Computed values

orthorhombic ZnSiO$_{3}$ (space group Ibam), Ga at the Si position, substitution level 1/12
functional: DFT (PBEsol)
a-axis lattice constant: 9.348 Å
unit cell dimension b: 10.90 Å
unit-cell edge length c: 5.531 Å
mean dopant-site bond length (CN = 4): 1.807 Å
atomic volume change ΔΩ/Ω$_{0}$: 0.631 %

rhombohedral BiFeO$_{3}$ (space group R-3c)
functional: hybrid DFT (HSE06)
calculated bandgap: 2.10 eV

(100) monoclinic InGa$_{3}$Al$_{2}$P$_{6}$ surface (space group C2), t$_{film}$ = 17.6 Å
functional: WC
calculated bandgap: 1.07 eV

tetragonal FeNi$_{4}$Zn$_{3}$ (space group P4/mmm)
functional: hybrid DFT (HSE06)
remark: doubtful: it relaxed to a cell whose proportions differ from the given one's by over 8%
enthalpy of formation: -0.26 eV/atom

orthorhombic CsTl$_{4}$I$_{5}$ (space group Immm)
functional: DFT (r2SCAN)
mean atomic volume: 46.7 Å3/atom

trigonal Pb$_{5}$SnS$_{5}$Te (space group P3m1), Al at the Sn position, substitution level 1/4
functional: DFT (r2SCAN)
remark: doubtful: the cells may differ in a second way, such as a distortion that only some of them made, so their differences needn't come from the stated change
calculated widest gap in the density of states around E$_{F}$: 0.882 eV

monoclinic Ta$_{2}$RuSi$_{2}$ (space group C2/m)
functional: DFT (PBEsol)
DOS near E$_{F}$ (about ±0.2 eV): 0.428 states/eV per atom
Hill shear modulus: 108.7 GPa
aggregate Young's modulus Y (VRH): 282.6 GPa
Poisson's ratio from the Hill-averaged bulk and shear moduli: 0.300
speed of sound (longitudinal, polycrystalline): 5.717 km s⁻¹
isotropic aggregate V$_{S}$: 3.058 km s⁻¹

(110) triclinic CuWO$_{4}$ surface, t$_{film}$ = 3.4 Å
functional: hybrid DFT (HSE06)
remark: not the ground state
calculated bandgap: 3.60 eV
lab value: bulk CuWO4 (P-1): band gap = 2.25 eV

Sc2GeS (space group R-3m)
functional: hybrid DFT (HSE06)
calculated bandgap: 0.00 eV

cubic W$_{3}$Ge (space group Pm-3n)
functional: vdW-DF2
DOS near E$_{F}$ (about ±0.4 eV): 0.479 states/eV per atom

(001) monoclinic Pd$_{3}$AgZn surface (space group C2/m), t$_{film}$ = 21.1 Å
functional: N12
remark: doubtful: it includes the strain energy of another functional's geometry
surface formation energy: 1.38 J/m2

monoclinic ordered W$_{0.25}$Mo$_{0.75}$S$_{1.75}$Te$_{0.25}$ (space group Pm), Bi at the Mo position (site 2 of 3), substitution level 1/12
functional: HSE06+D3(BJ)
maximum local spin moment: 0.233 μB

(100) monoclinic Cu$_{2}$Ge$_{3}$O$_{8}$ surface (space group C2/m), t$_{film}$ = 14.4 Å
functional: hybrid DFT (HSE06)
remark: not the ground state
E$_{vac}$ − E$_{CBM}$: 4.62 eV

Ta2O5 (space group Cmmm), Gd substituting for Ta, 1 in 12
functional: DFT (r2SCAN)
calculated widest gap in the density of states around E$_{F}$: 2.501 eV
calculated E$_{gap}$ (HOMO-LUMO): 0.160 eV
lab value: undoped Ta2O5 (phase not stated): band gap = 3.9 eV

monoclinic ordered MoReS$_{2.5}$Te$_{0.5}$Se (space group Pm)
functional: r2SCAN+D3(BJ)
enthalpy of formation: -0.59 eV/atom

orthorhombic Cu$_{4}$CrFeSi$_{2}$Se$_{8}$ (space group Amm2)
functional: MACE-MPA-0 (machine-learned potential)
bulk elastic modulus: 63 GPa

tetragonal Ni$_{2}$B (space group I4/mcm), Sb at the Ni position, substitution level 1/16
functional: PET-OMat-S (machine-learned potential)
substitution energy: 2.68 eV

tetragonal ordered Sr$_{0.75}$Ca$_{0.25}$F$_{2}$ (space group I4/mmm), neutral interstitial F, calculated in a cell of 48 atoms
functional: DFT (LDA)
calculated widest gap in the density of states around E$_{F}$: 6.476 eV
calculated E$_{gap}$ (HOMO-LUMO): 0.000 eV

monoclinic CsLiCd$_{3}$O$_{4}$ (space group Cm), neutral Cd vacancy (site 1 of 3), calculated in a cell of 27 atoms
functional: HISS
remark: doubtful: the result may owe much to the strain of another method's geometry
calculated widest gap in the density of states around E$_{F}$: 1.524 eV
calculated E$_{gap}$ (HOMO-LUMO): 1.524 eV

trigonal ordered Cd$_{0.25}$Hg$_{0.5}$Zn$_{0.25}$S (space group P3m1), Sb at the Cd position, substitution level 1/4
functional: DFT (PBEsol)
substitution energy: 2.49 eV

tetragonal Ga$_{2}$Te$_{5}$ (space group I4/m), Sn at the Te position (4-fold site), substitution level 1/20
functional: DD-r2SCANH
calculated widest gap in the density of states around E$_{F}$: 1.462 eV
calculated E$_{gap}$ (HOMO-LUMO): 1.462 eV
lab value: Ga2Te5 (I4/m): smallest direct gap = 1.36 eV (film, optical absorption corrected for scattering)

Ba3V2O8 (space group R-3m), Rb substituting for Ba (6-fold site), 1 in 6
functional: OFR2
remark: doubtful: it includes the strain energy of another functional's geometry
substitution energy: 5.25 eV

(10-10) hexagonal ScNiSn surface (space group P-62m), t$_{film}$ = 6.2 Å
functional: DFT (r2SCAN)
surface formation energy: 1.58 J/m2

trigonal BaTa$_{2}$O$_{6}$ (space group P-31m)
functional: MS2
remark: doubtful: it includes the strain energy of another functional's geometry
enthalpy of formation: -3.00 eV/atom

tetragonal NaMnBi (space group P4/nmm), neutral Bi vacancy, calculated in a cell of 24 atoms
functional: DFT (PBEsol)
mean outward relaxation of the nearest neighbours around the defect: -0.386 Å
maximum host-atom displacement: 0.530 Å

orthorhombic Ag$_{2}$SnSe$_{3}$ (space group Fdd2), Cd at the Ag position (site 1 of 3), substitution level 1/8
functional: DFT (LDA)
remark: doubtful: it includes the strain energy of another functional's geometry
substitution energy: -0.37 eV

(100) orthorhombic AuAg$_{4}$In surface (space group Cmmm), t$_{film}$ = 6.1 Å
functional: hybrid DFT (HSE06)
work function Φ: 4.27 eV

rhombohedral ZrCo$_{3}$B$_{2}$ (space group R-3m), Ti at the Zr position (site 1 of 2), substitution level 1/6
functional: vdW-DF-cx
DOS near E$_{F}$ (about ±0.4 eV): 0.583 states/eV per atom

WMoAl2N4 (space group P3m1), (11-20) surface, 4.5 Å film
functional: DFT (PBEsol)
surface formation energy: 1.87 J/m2

(100) monoclinic Ag$_{8}$Sn$_{3}$ surface (space group C2/m), t$_{film}$ = 13.6 Å
functional: DFT (LDA)
DOS near E$_{F}$ (about ±0.2 eV): 0.318 states/eV per atom

In2GaPAs2 (space group Pm)
functional: DFT (PBEsol)
bulk elastic modulus: 62 GPa

BiTe2 (space group C2/m), S substituting for Te (site 3 of 4), 1 in 24
functional: r2SCAN+D3(BJ)
substitution energy: -0.14 eV